DFT results

zinc-blende InP in F-43m | GGA-PBEsol | cell volume per atom 25 Å^3/atom; vs measured: volume = 25.41 Å³/atom (diffraction)
SbGaP2 in R3m | r²SCAN | cell volume per atom 27 Å^3/atom
AlBN2 in R3m, under biaxial strain of -0.8% in the (0001) plane | GGA-PBEsol | cell volume per atom 8 Å^3/atom
rock-salt CaS in Fm-3m | r²SCAN | cell volume per atom 23 Å^3/atom; vs measured: volume = 23.03 Å³/atom (diffraction)
Rb2IBr in P4/mmm | r²SCAN | cell volume per atom 47 Å^3/atom
CsCl-type LiAg | GGA-PBEsol | cell volume per atom 15 Å^3/atom; vs measured: volume = 15.90 Å³/atom (diffraction)
Ti2AlN in P63/mmc, at 10 GPa | GGA-PBEsol | cell volume per atom 12 Å^3/atom
α-titanium, under biaxial strain of -3.6% in the (0001) plane | DFT-LDA | cell volume per atom 16 Å^3/atom; vs measured: unstrained Ti (P63/mmc): volume = 17.66 Å³/atom (diffraction)